| crystal | space group | system | measured | functional | remark | result |
|---|---|---|---|---|---|---|
| monoclinic In4SeS | Pm, no. 6 | - | - | HSE06 | - | density of states within about 0.4 eV of the Fermi energy 0.197 states/eV per atom; In2Se–In2S mixing energy (Cmcm endmembers as reference) 5.219 meV/atom |
| trigonal TiV3C2P2 | P3m1, no. 156 | selenium atom occupying a phosphorus lattice site (Se_P) (next to 3 Ti and 3 V), site fraction 1/8 | - | r2SCAN | - | density of states within about 0.4 eV of the Fermi energy 0.402 states/eV per atom |
| tetragonal Zr2NiAl8 | P4/mmm, no. 123 | - | - | mBEEF | - | density of states within about 0.4 eV of the Fermi energy 0.356 states/eV per atom |
| tetragonal La4AsTe7 | P-4m2, no. 115 | neutral hydrogen interstitial (H_i), 24-atom simulation cell | - | HSE03 | - | density of states within about 0.4 eV of the Fermi energy 0.206 states/eV per atom |
| orthorhombic Ta3Ir5 | Pbam, no. 55 | - | - | PBEsol | - | density of states within about 0.4 eV of the Fermi energy 0.670 states/eV per atom |
| Ti2AlC MAX phase | P63/mmc | Ir substituting for Al, 12.5% Ir | - | LDA | - | density of states within about 0.4 eV of the Fermi energy 0.548 states/eV per atom |
| tetragonal Ta4CoP | P4/mcc, no. 124 | carbon atom occupying a phosphorus lattice site (C_P), site fraction 1/4 | - | r2SCAN | - | density of states within about 0.4 eV of the Fermi energy 0.688 states/eV per atom |
| gamma′-trinickel aluminide | Pm-3m, no. 221 | - | ordered moment 0.075 μB (cubic Cu3Au type (L1_2), for Ni, magnetisation) | HSEsol | - | density of states within about 0.4 eV of the Fermi energy 0.246 states/eV per atom; spin polarization around the Fermi energy -5.62 %; highest spin moment of any atom 0.501 μ_B |
| trigonal Hf2TiTe6 | P-3m1, no. 164 | neutral missing tellurium atom (V_Te) (site 1 of 3), 36-atom simulation cell | - | HSE06+D3(BJ) | - | density of states within about 0.4 eV of the Fermi energy 0.283 states/eV per atom |
| triclinic Nb2W2Se7Te | P1, no. 1 | - | - | vdW-DF-cx | - | density of states within about 0.4 eV of the Fermi energy 0.514 states/eV per atom |
| trigonal Mg3Y3PdAuCu | P3, no. 143 | neutral yttrium on the magnesium site (Y_Mg), 27-atom simulation cell | - | r2SCAN | - | density of states within about 0.4 eV of the Fermi energy 0.736 states/eV per atom |
| trigonal Tl2TcF6 | P-3m1, no. 164 | mercury atom occupying a thallium lattice site (Hg_Tl), site fraction 1/6 | - | r2SCAN | doubtful: the average over energy may be far from the value at the Fermi level itself, and can even change the other way | density of states within about 0.4 eV of the Fermi energy 0.926 states/eV per atom |